DFT results

Within r²SCAN, orthorhombic Cd2TeS (Pmc2_1) is found to have an energy of formation of -0.65 eV per atom.
Within r²SCAN, without spin-orbit coupling, over all directions, tetragonal MgZnO2 (P4/mmm) is found to have a mean electron mass of 0.27 electron masses.
tetragonal NaTl4In5Se10 (I4/mcm) was studied in r²SCAN+rVV10, where its volume equals 27.4 Å³ per atom.
Within HSEsol, triclinic Ba24AuIn16P31 (P1) is found to have a computed band gap with spin-orbit coupling of 0.79 eV and an energy above competing phases of 39 meV/atom.
tetragonal ZnGe2P2 (I4_1/amd) was studied in r²SCAN, where its volume equals 20.6 Å³ per atom.
Within r²SCAN+rVV10, orthorhombic DySCl (Pmmn) (remark: 4f levels left out) is found to have a computed band gap of 3.16 eV.
Within r²SCAN+rVV10, CsTi15AlSn4Bi4 (P-6m2) (remark: the magnetic order is undecided) is found to have a net moment of 0.07 μB per atom.
Within r²SCAN, cubic Mg21Ti6O26 (Fm-3m) is found to have a net moment of 0.00 μB per atom.
monoclinic La3Ga5NbO14 (C2) was studied in HSE06, where its computed band gap equals 1.76 eV.
Within r²SCAN, rhombohedral Eu6TeO12 (R-3) is found to have an energy of formation of -2.84 eV per atom.
hexagonal BaGd4Si3O13 (P6_3) (site: Gd1) was studied in r²SCAN+U, at the excited state's structure, where its depth of Ce³⁺'s 5d level below the conduction band equals 0.89 eV.
rock salt zirconium(II) oxide was studied in r²SCAN, where its net moment equals 0.00 μB per atom.
hexagonal ScAu2Ga (P6_3/mmc) was studied in r²SCAN, where its density equals 11.45 g/cm³, its cohesive energy equals 4.09 eV/atom and its states at Fermi level equals 0.52 per eV per atom.
Within r²SCAN+rVV10, trigonal Bi2Pt2AuTe4 (P-3m1) is found to have a net moment of 0.00 μB per atom.
Within r²SCAN, a (113) slab of orthorhombic Rb6Cu3MnTa2Se4S8 (Fddd) is found to have a surface energy of 0.21 J/m².
Within r²SCAN, rhombohedral LuPuO4 (R-3m) is found to have a volume of 12.2 Å³ per atom.
orthorhombic Ti2GeO6 (Fddd) was studied in HSE06, where its net moment equals 0.00 μB per atom.
Within HSE06, monoclinic K2Si7As6 (C2/m) is found to have a computed least direct gap of 1.52 eV.
Within r²SCAN, PdSb2 (Pa-3) is found to have a volume of 23.1 Å³ per atom. When it is measured, the volume is 22.51 Å³/atom (diffraction).
monoclinic CuCdAl2Si3BN8 (Pc) was studied in HSE06, where its energy of formation equals -0.90 eV per atom.
monoclinic InAl4N5 (P2_1) was studied in HSE06, where its computed least direct gap equals 4.21 eV, its computed band gap with spin-orbit coupling equals 4.21 eV, its density equals 4.33 g/cm³ and its energy above competing phases equals 33 meV/atom. When Al0.8In0.2N (alloy, P63mc) is measured, the band gap is 4.44 eV (film, in the basal plane, 300 K, spectroscopic ellipsometry).
rhombohedral AsS3 (R-3c) was studied in HSE06, where its computed least direct gap equals 3.18 eV.
Within r²SCAN, tetragonal Pa3Ge (I-42m) is found to have a net moment of 0.00 μB per atom.
rhombohedral Sr2Ca2Ge2S3 (R-3m) was studied in HSE06, where its computed band gap equals 0.88 eV.
hexagonal NaY7C4 (P-6m2) was studied in r²SCAN, where its energy of formation equals -0.33 eV per atom.
A (001) slab of tetragonal NaTi2W4Bi2 (I4/mmm) was studied in r²SCAN, where its surface energy equals 0.28 J/m².
triclinic SnMoO4F2 (P-1) was studied in HSEsol, where its net moment equals 0.00 μB per atom.
cubic In7Cl9 (Pa-3) was studied in HSE06, where its computed band gap equals 2.71 eV.
monoclinic gallium orthovanadate (C2/m) was studied in r²SCAN, where its bulk modulus equals 158 GPa.
Within r²SCAN, SrLa6ThZr6N14 (R-3) is found to have a shear modulus of 104 GPa and a Young's modulus of 260 GPa.
A (10-10) slab of kappa-phase Hf9W4S was studied in r²SCAN, where its surface energy equals 1.78 J/m².
Within r²SCAN+rVV10, a (100) slab of monoclinic AgGa11O12F12 (C2) is found to have a semilocal electron affinity of 7.41 eV and a semilocal ionisation energy of 8.62 eV.